| formula | space group | system | experiment | functional | result |
|---|---|---|---|---|---|
| MgHgZn2Se4 | I-42m | (102) surface | - | DFT (r2SCAN) | VBM depth below vacuum 6.00 eV |
| SiNCl | Pca21 | - | - | r2SCAN+D4 | magnetic moment 0.00 μ_B/atom |
| Lu2NS | P63/mmc | - | - | DFT (r2SCAN) | volume 16.2 Å³ per atom |
| famatinite-type InGa3P4 | I-42m | - | - | hybrid DFT (HSE06) | calculated Eg (direct) 2.23 eV |
| magnesium nickel arsenide MgNi5As2 | I4/mmm | - | - | DFT (r2SCAN) | volume 12.4 Å³ per atom |
| α-silicon nitride | - | - | - | DFT (r2SCAN) | magnetic moment 0.00 μ_B/atom |
| ZnAlPSe | R3m | - | - | DFT (r2SCAN) | κph,a (300 K, r2SCAN BTE) 26.86 W/m·K; b-axis κl at T = 300 K obtained by solving the BTE with the r²SCAN functional 26.86 W/m·K; lattice contribution to the c-axis thermal conductivity at 300 K from Boltzmann transport theory at the r2SCAN level 20.03 W/m·K; phonon mean free path at 50% cumulative lattice thermal conductivity at 300 K (BTE, r2SCAN) 135.7 nm; isotope-pure κph at T = 300 K, averaged over directions (BTE, r2SCAN) 25.94 W/m·K; Γ_4ph/Γ_total of heat-carrying phonons at 300 K (r2SCAN, BTE) 12.0 % |
| Be2Si2As3P | C2 | - | - | a thermal average over PBEsol's bands (fitted to HSE06's, with spin-orbit coupling) | hole transport effective mass m*σ from HSE06 bands 0.417 m_e |
| IrSb2 | P21/c | - | band gap = 0.98 eV (polycrystal, from high-temperature transport measurements) | G0W0 with spin-orbit coupling | calculated energy gap 0.85 eV |
| TaRh4Ga3 | I4/mmm | - | - | DFT (r2SCAN) | density 11.69 g/cc; formation energy ΔEcp relative to the most competing phases 54 meV per atom; cohesion energy 5.42 eV per atom; Fermi-level density of states 0.71 per eV per atom |
| CdInSbTe | Pca21 | temperature: 300 | - | Boltzmann equation in r2SCAN+rVV10 | direction-averaged lattice contribution to the thermal conductivity at 300 K from Boltzmann transport theory at the r2SCAN level 3.60 W/m·K; smallest principal value of the lattice thermal conductivity tensor at 300 K from the Boltzmann transport equation with r²SCAN 3.43 W/m·K; highest-to-lowest directional ratio of lattice thermal conductivity κl at 300 K obtained by solving the BTE with r2SCAN force constants 1.15; mean relative phonon linewidth at 300 K (BTE, r2SCAN) 2.00 %; ratio of coherence conductivity κc to total lattice thermal conductivity κL at 300 K (BTE with the r2SCAN functional) 3.00 % |
| SrCaSn | Pnma | - | volume = 35.12 Å³/atom (diffraction) | r2SCAN+rVV10 | volume 34.5 Å³ per atom |